Task: estimate the r²SCAN+rVV10 result for O₄ScV (#12).
Answer: ΔHf -3.10 eV per atom

Task: estimate the DFT-r2SCAN result for CuTcO4 (P3121).
Answer: ΔHf -1.26 eV per atom

Task: estimate the DFT-r2SCAN result for SbZr₂ (#139).
Answer: ΔHf -0.74 eV per atom

Task: estimate the r²SCAN+rVV10 result for Bi₄SSe₅ (#12).
Answer: ΔHf -0.36 eV per atom

Q: What does DFT-r2SCAN give for PdBi3 (C2/c)?
A: The ΔHf is -0.12 eV per atom.

Task: estimate the DFT-r2SCAN result for LiSrCaMg2AlN4 (C2/m).
Answer: ΔHf -1.02 eV per atom

Task: estimate the DFT-r2SCAN result for As₇B₈Sb (#216).
Answer: ΔHf -0.02 eV per atom

Task: estimate the DFT-r2SCAN result for ErPt3 (Pm-3m).
Answer: ΔHf -1.16 eV per atom
Measurements on ErPt3 (Pm-3m) find a formation enthalpy of -374.4 kJ/mol (powder, direct synthesis calorimetry).

Q: What does DFT-r2SCAN give for NbGe2 (Fddd)?
A: The ΔHf is -0.29 eV per atom.
When NbGe2 (hexagonal, P6222) is measured, the formation enthalpy is -0.301 eV/atom (298 K, derived from disproportionation temperature and thermodynamic data).

Q: What does DFT-r2SCAN give for GeTh (#194)?
A: The ΔHf is -0.85 eV per atom.

Q: What does DFT-HSE06 give for Ag2BiF5 (Pnma)?
A: The ΔHf is -1.73 eV per atom.

Q: What does r²SCAN+U give for CrNi₁₆O₃₂Si₇ (#8)?
A: The ΔHf is -1.98 eV per atom.